| crystal | space group | system | theory | remark | result | measured |
|---|---|---|---|---|---|---|
| Hg2SSe | P3m1 | -0.75% biaxial strain in the (0001) plane | PET-OMat-S (machine-learned potential) | - | energy relative to the unstrained cell 0.772 meV/atom; mean in-plane stress, positive in tension -0.565 GPa | - |
| ZrSiC2 | P3m1 | - | GGA-PBEsol | - | formation energy -0.06 eV per atom | - |
| Zn2HgSeTe2 | I-4m2 | - | Stillinger-Weber (force field) | - | elastic constant C44 27.55 GPa; Poisson's ratio (Hill average) 0.336; longitudinal speed of sound in a polycrystal 3.565 km/s; transverse speed of sound in a polycrystal 1.772 km/s; elastic Debye temperature 194.9 K | - |
| In4PAs3 | Cmm2 | +1.2% biaxial strain in the (100) plane | PET-OMAD-S+D3(BJ) (machine-learned potential) | - | volume 27.1 Å³ per atom | - |
| ZrTiPt2Si4 | Pm | - | PET-MAD-S 1.6 (machine-learned potential) | - | lowest optical phonon at the zone centre (negative if imaginary) 98.39 cm⁻¹ | - |
| Be3Ga | P-6m2 | - | PET-OMAD-S (machine-learned potential) | doubtful: it relaxed to a cell whose proportions differ from the given one's by over 8% | formation energy 0.34 eV per atom | - |
| GeO2 | P63/mmc | - | PET-OMat-S (machine-learned potential) | - | volume 21.2 Å³ per atom | GeO2 (P42/mnm): volume = 9.26 Å³/atom (diffraction) |
| tausonite (strontium titanate) | - | -3.6% biaxial strain in (110), no Poisson relaxation | GW (G₀W₀@PBE) | - | theoretical band gap 3.31 eV | unstrained SrTiO3 (cubic perovskite, Pm-3m): band gap = 3.1 eV |